{"compound": "Hg2InAlI4", "space_group": "P1", "system": "+2.25% biaxial strain in the (001) plane, other dimensions held", "method": "DFT-PBEsol", "calculated direct band gap [eV]": 1.867}
{"compound": "F (fluorine)", "space_group": "R-3m", "system": "at 1.5 GPa", "method": "r²SCAN+D3(BJ)", "remark": "doubtful", "calculated direct band gap [eV]": 3.229}
{"compound": "pyrite-type ruthenium disulfide", "system": "at 3 GPa", "method": "PBE0", "calculated direct band gap [eV]": 2.942, "measured": "RuS2 (Pa-3) at ambient pressure: smallest direct gap 1.85 eV"}
{"compound": "MgZnCd5Te7", "space_group": "Cm", "system": "at 1 GPa", "method": "HSE12", "calculated direct band gap [eV]": 2.155}
{"compound": "wurtzite cadmium telluride", "space_group": "P63mc", "system": "+3% biaxial strain in the (11-20) plane, other dimensions held", "method": "TASK", "calculated direct band gap [eV]": 1.664, "measured": "CdTe (P63mc): band gap 1.47 eV (film, UV-Vis absorption)"}
{"compound": "Pb5CdS5Se", "space_group": "P3m1", "system": "+1% uniaxial strain along [0001]", "method": "hybrid DFT (HSE06)", "calculated direct band gap [eV]": 1.013, "total energy per atom referenced to zero strain [meV atom⁻¹]": 0.463, "uniaxial stress (tension positive) [GPa]": 0.576}
{"compound": "SnPb3F4Br4", "space_group": "Cm", "system": "-0.8% uniaxial strain along [010]", "method": "hybrid DFT (HSE06)", "calculated direct band gap [eV]": 3.327}
{"compound": "CsLiZrF6", "space_group": "P312", "method": "B3PW91", "calculated direct band gap [eV]": 9.395}